mercuric bromide (space group Cmc21, no. 36) | optB88-vdW (remark: doubtful: it relaxed to a cell whose proportions differ from the given one's by over 8%) | lowest optical phonon at the zone centre (negative if imaginary) 14.35 cm⁻¹
C6H6BIO2 (space group P-1), at 0.5 GPa | rVV10 | mean electron mass 1.70 m_e
CsRb2PO4 (space group I-42m, no. 121) | HSE06 | calculated smallest direct gap 5.075 eV
intermetallic TaTi5Pt2 (space group P-4m2, no. 115) | PET-OMat-S (machine-learned potential) | energy of formation -0.63 eV/atom
Ag2HfSO6 (space group Fm-3m, no. 225), under an applied pressure of 10 GPa | LAK (remark: doubtful) | hole mass (harmonic mean over directions) 3.803 m_e
PbBeSSe (space group Cm, no. 8) | PBEsol | energy of formation -0.55 eV/atom
Y4AuAsSe2 (space group Cmmm, no. 65) | BEEF-vdW (remark: doubtful: it includes the strain energy of another functional's geometry) | energy relative to the P2/m order -15.40 meV/atom
intermetallic VIr2Zn (space group P4/mmm, no. 123) | MACE-MPA-0 (machine-learned potential) | lowest optical phonon at the zone centre (negative if imaginary) 75.97 cm⁻¹
rubidium indium molybdate (space group P-3m1, no. 164) | PBEsol | volume 18.6 Å³/atom; vs experiment: volume = 18.62 Å³/atom (diffraction)
rhodium iron nickel oxide (RhFeNi2O6) (space group R3, no. 146), R3 configuration, 50% heteroatomic pairs | vdW-DF2 (remark: doubtful: it includes the strain energy of another functional's geometry) | energy relative to the R3 order with 100% unlike pairs 4.191 meV/atom
SnGe5Se5Te (space group P2/m, no. 10), under an applied pressure of 1 GPa | r²SCAN | volume 23.4 Å³/atom
intermetallic IrAg6 (space group I4/mmm, no. 139) | HSE06 | calculated band gap 0.00 eV
Pt6GaGe (space group I-42m) | r²SCAN | volume 15.1 Å³/atom
intermetallic HfMn2Zn3 (space group P4/mmm, no. 123), keeping the HfTi2Zn3 lattice | HSE06 | Poisson's ratio (Hill average) 0.307
CuAlSiTe4 (space group I-4, no. 82), -3% isotropic strain within the (001) plane | M06-HF | calculated band gap 6.05 eV
Rb2KNb3O9 (space group P3m1), at 6 GPa | revPBE0 | calculated smallest direct gap 4.717 eV | median energy of the optical transitions 9.622 eV
intermetallic Cd3HfRh8 (space group P3m1, no. 156) | r²SCAN | density of states within about 0.4 eV of the Fermi level 0.710 states/eV per atom
Ni2Pd4Au3In3 (space group P3m1) | rSCAN (remark: doubtful: it includes the strain energy of another functional's geometry) | energy of formation -0.25 eV/atom
intermetallic TaTi3V6W2 (space group R-3m, no. 166), R-3m configuration, 12% heteroatomic pairs | SevenNet-l3i5 (machine-learned potential) | volume 15.6 Å³/atom
In4PBi2Sb (space group I-4, no. 82) | PET-OMAD-S (machine-learned potential) (remark: without LO-TO splitting) | top optical phonon 289 cm-1
magnesium scandium nitride (Mg2ScN) (space group R-3m, no. 166) | LDA (remark: without LO-TO splitting) | top optical phonon 516 cm-1
vanadium tungsten titanium carbide (V3WTi2C6) (space group P-3m1, no. 164) | r²SCAN | volume 9.5 Å³/atom
dicobalt boride (space group I4/mcm, no. 140), FM state | PBEsol+SOC | net moment 0.59 μB/atom; vs experiment: Co2B (I4/mcm): saturation moment per atom = 0.5222 μB (single crystal, easy-axis spontaneous magnetization from Arrott-Belov plots)
SnGeCSi5 (space group P222), +1.5% uniaxial strain along [001] | PET-MAD-S 1.6 (machine-learned potential) | energy relative to the unstrained cell 1.263 meV/atom | uniaxial stress, positive in tension 1.488 GPa
Ga6TeSe2S3 (space group P3m1, no. 156), ε_[1-100] = +0.5%, uniaxial | HSE06+D3 | calculated smallest direct gap 0.831 eV | energy relative to the unstrained cell 0.087 meV/atom | uniaxial stress, positive in tension 0.472 GPa
SnPb3Se2Te2 (space group Cmmm, no. 65) | MACE-MPA-0 (machine-learned potential) | volume 32.3 Å³/atom
ordered SnS0.5Se1.5 (space group Cm, no. 8) | r2SCAN+D3(BJ) | mean electron mass 0.55 m_e
CuCoAl (space group P-62m) | PBEsol | volume 11.8 Å³/atom
RbIrSbO6 (space group P312, no. 149) | OFR2 | net moment 0.30 μB/atom
Fe7InCN (space group P4/nmm) | MACE-MPA-0 (machine-learned potential) | shear modulus (Hill average) 89.57 GPa | Young's modulus (Hill average) 233.0 GPa | highest zone-centre vibration of the computed cell 592.1 cm⁻¹ | energy relative to the F-43m order -11.59 meV/atom | Poisson's ratio (Hill average) 0.301 | longitudinal speed of sound in a polycrystal 6.319 km/s
intermetallic Nb3Mn (space group P4/nmm, no. 129) | r²SCAN (remark: not the ground state) | net moment 0.73 μB/atom
indium gallium aluminum arsenide (InGa2AlAs4) (space group Pm, no. 6), uniaxial strain ∥ [100]: +1.5%, transverse dimensions constant | r²SCAN | mean distance to the nearest neighbour 2.485 Å | shortest distance from Ga to its first shell of neighbours 2.445 Å | longest distance from Ga to its first shell of neighbours 2.529 Å